First-principles data

compound	symmetry	system	method	remark	result	measured
Rb2NiPdF6	Fm-3m, no. 225	-	r2SCAN+U	-	highest magnetic moment on any atom 1.69 μB; saturation magnetisation μ_0M_s 0.00 T	-
Cs2LiCr(CN)6	Fm-3m, no. 225	-	r²SCAN	-	mean atomic volume 20 Å³/atom	Cs2LiCr(CN)6 (P21/c): volume = 19.45 Å³/atom (diffraction)
Bi2MnGaO6	C2/c, no. 15	-	r2SCAN+U+rVV10	-	ΔE_f -1.7 eV atom⁻¹	-
Co3V3O8	R-3m, no. 166	-	r²SCAN	the magnetic order is undecided	highest magnetic moment on any atom 2.47 μB	-
BaPtSi	P213	-	GGA-PBE	-	ρ 7.94 g/cc; cohesive energy 4.96 eV atom⁻¹; DOS at E_F 0.23 per eV per atom	-
Ac2NiPdO6	R-3, no. 148	transition: Néel	r2SCAN linear response, Monte Carlo	-	antiferromagnetic ordering temperature T_N from linear-response exchange parameters 138 K	-
Na2CeF6	P321, no. 150	-	HSE	-	theoretical band-gap energy 4.5 eV	-
YF3	P63/mmc, no. 194	-	r2SCAN+rVV10	-	magnetization M 0.0 μB/atom	-
Li3AlN2	Ibam	-	HSE	-	theoretical band-gap energy 4.1 eV	Li3AlN2 (Ia-3): band gap = 4.4 eV (direct)
AlB2-type CrB2	P6/mmm, no. 191	-	GGA-PBE	-	ΔE_f -0.4 eV atom⁻¹	formation enthalpy = -119.4 kJ/mol (298 K, solute-solvent drop calorimetry)
elpasolite Rb2KScF6	Fm-3m	-	r²SCAN	-	mean atomic volume 18 Å³/atom	volume = 18.34 Å³/atom (300 K, diffraction)
Ta2Fe3Co	P63/mmc, no. 194	-	r2SCAN with spin-orbit coupling, self-consistent	-	self-consistent r2SCAN magnetocrystalline anisotropy constant K 7.70 MJ/m³; magnetocrystalline anisotropy energy per magnetic site in r2SCAN with self-consistent spin-orbit coupling 0.963 meV	-
KNiF4	Pbam, no. 55	-	HSE	-	theoretical direct gap E_g^dir 2.90 eV	-
KB3O5	C2/c, no. 15	-	r2SCAN+rVV10	-	ΔE_f -2.6 eV atom⁻¹	K2B6O10 (phase not stated): formation enthalpy = -1107.4 kcal/mol, or -2.6679 eV/atom (polycrystal, 298 K, solution calorimetry)
Mn2PdPt	I4/mmm	-	r²SCAN	-	highest magnetic moment on any atom 4.08 μB; saturation magnetisation μ_0M_s 0.00 T; abs((N_↑ − N_↓)/(N_↑ + N_↓)) at E_F 0.0 %; magnetic energy difference ΔE = E_other − E_FM (lowest-energy other order) -168 meV per magnetic atom	Mn2PdPt (alloy, P4/mmm): ordered moment = 4.09 μB (for Mn, 296 K, neutron powder diffraction)
Zr2FeCo3Si4	P-4m2	-	r²SCAN	-	mean atomic volume 13 Å³/atom	-
LiMnFe4O8	C2/m, no. 12	-	r2SCAN+U	-	ρ 4.73 g/cc; decomposition energy (negative if stable) 5 meV per atom	-
olivine-type Na2BeF4	-	-	HSE	-	theoretical direct gap E_g^dir 9.26 eV	-
Li2ThTeO6	P42/m, no. 84	-	r²SCAN	-	mean atomic volume 12 Å³/atom	-
NaEuBO3	C2/m	-	r²SCAN	-	ρ 5.36 g/cc; decomposition energy (negative if stable) -14 meV per atom; cohesive energy 5.71 eV atom⁻¹	-
MgTlBi	P-62m, no. 189	-	r2SCAN+rVV10	-	mean atomic volume 29 Å³/atom	-
RbZrS2	P63/mmc	-	r²SCAN	-	ΔE_f -1.7 eV atom⁻¹	-
Tl2MnO3	P21/m, no. 11	-	r2SCAN+U	-	highest magnetic moment on any atom 2.56 μB; saturation magnetisation μ_0M_s 0.00 T; magnetic energy difference ΔE = E_other − E_FM (lowest-energy other order) -75 meV per magnetic atom	-
Ni2SeBr2	P63/mmc, no. 194	-	r2SCAN+rVV10	-	highest magnetic moment on any atom 1.33 μB; saturation magnetisation μ_0M_s 0.00 T; magnetic energy difference ΔE = E_other − E_FM (lowest-energy other order) -213 meV per magnetic atom	-